Computed values

NbP (P63/mmc), species: O2 by r2SCAN -> exothermicity of the O2 uptake reaction 6.66 eV per molecule, O2 uptake by weight in the first reaction step 64.6 %
Pt2Bi2O7 (Fd-3m) by r2SCAN -> volumetric mass density 10.79 g cm⁻³, energy above the convex hull of competing phases 11 meV atom⁻¹, atomization energy per atom 4.23 eV atom⁻¹
Ga4Ca(110) surface (I4/mmm) by r2SCAN -> work function 3.92 eV
LiSr4P3O12 (I-42d) by r2SCAN -> total magnetic moment per atom 0.00 Bohr magnetons per atom
alpha-Ti (P63/mmc), (20-23) surface by r2SCAN -> work function 3.69 eV [observed: Ti (P63/mmc): work function 4.1 eV (photoelectric)]
AlOsRe4WV3(112) surface (I4/mmm) by r2SCAN -> surface energy per unit area 3.72 J/m²
LiRh3O6 (C2/m) by SCAN -> cell volume per atom 11.3 Å³/atom
Hf5MnSb3 (P63/mcm) by r2SCAN -> rigidity modulus 52 GPa, E 138 GPa
Hg2CdZnS4 (I-42m) by r2SCAN -> bulk modulus B_0 64 GPa
Li2MgSnSe4 (Aem2) by HSE06 -> calculated direct gap E_g^dir 2.65 eV, calculated SOC-corrected band gap 2.57 eV [observed: Li2MgSnSe4 (orthorhombic diamond-like, Pmn21): band gap 2.62 eV (powder, 300 K, UV-vis-NIR diffuse reflectance); Li2MgSnSe4 (orthorhombic): band gap 2.62 eV]
ZnSCl2 (P1) by r2SCAN -> cell volume per atom 29.6 Å³/atom
In2AgNbZr4 (I4/mcm) by r2SCAN (remark: the magnetic order is undecided) -> total magnetic moment per atom 0.00 Bohr magnetons per atom
Cd8Ag16Ge7SeS32 (P1), no spin by r²SCANh -> cell volume per atom 23.2 Å³/atom
Al2ScTe4 (R-3m) by optB88-vdW -> enthalpy of formation -0.69 eV atom⁻¹
ZnCu2La2SrTe3Se3(10-1) surface (Cm) by r²SCAN+rVV10 -> surface energy per unit area 0.50 J/m²
GaBe2AgTe4 (I-4) by HSE06+D3 -> cell volume per atom 24.8 Å³/atom
AlSc3Mn2O8 (P4332), neutral missing O atom by r²SCANh -> ΔM_tot per vacancy 0.00 μ_B
Al2GaTe3 (C2/m) by HSE06+D3 -> total magnetic moment per atom 0.00 Bohr magnetons per atom
PdMo2 (P-1) by r2SCAN -> volumetric mass density 10.74 g cm⁻³, energy above the convex hull of competing phases 53 meV atom⁻¹, atomization energy per atom 5.11 eV atom⁻¹, D(E_F) 0.65 per eV per atom
Sc5Cu2Te8 (R-3m) by rev-vdW-DF2 -> volumetric mass density 5.65 g cm⁻³, energy above the convex hull of competing phases 112 meV atom⁻¹, D(E_F) 0.32 per eV per atom
Pt5CrSi (P4/mmm) by r2SCAN -> maximum magnetic moment on an individual atom 3.13 μ_B, net magnetization 0.32 T, magnitude of the spin polarisation P at the Fermi energy 61 %, energetic preference for ferromagnetism over the lowest-lying alternative ordering 13 meV per magnetic atom
GaSn2Bi (I-42d) by r²SCAN+rVV10, for its lowest face -> γ_s 0.56 J/m², electron work function 4.12 eV
AlBe2CuTe4 (I-42m) by HSE06 -> calculated bandgap 2.33 eV
RbHfON (P4/nmm), (001) surface by r²SCAN+rVV10 -> ionization energy 2.43 eV
Ba24Sb7HB8O24(010) surface (Cm) by r2SCAN -> work function 3.17 eV
Cu4NiK2F2 (P4/nmm) by r2SCAN (remark: the magnetic order is undecided) -> maximum magnetic moment on an individual atom 0.06 μ_B, net magnetization 0.00 T, magnitude of the spin polarisation P at the Fermi energy 5 %, energetic preference for ferromagnetism over the lowest-lying alternative ordering 0.0 meV per magnetic atom
Ta2Cs3As4O12Cl (P-1) by evGW0 from r²SCAN -> lowest direct quasiparticle bandgap at the evGW₀ level 5.71 eV
LiScS2 (R-3m), P on S's site by the study of a defect (r²SCAN+rVV10, against HSE06's band edges, with one trapped carrier's self-interaction removed) -> mid-gap defect formation energy in the most favourable chemical-potential limit 1.26 eV
MnHfP (Pnma) by r2SCAN -> rigidity modulus 119 GPa, E 292 GPa
ScY3O6 (Ia-3) by HSE06 -> calculated bandgap 5.36 eV
Pd3Th3Sb4(111) surface (I-43d) by r2SCAN (remark: may be polar) -> surface energy per unit area 1.38 J/m²
ZnIBr (Pmmn) by rev-vdW-DF2 -> enthalpy of formation -0.71 eV atom⁻¹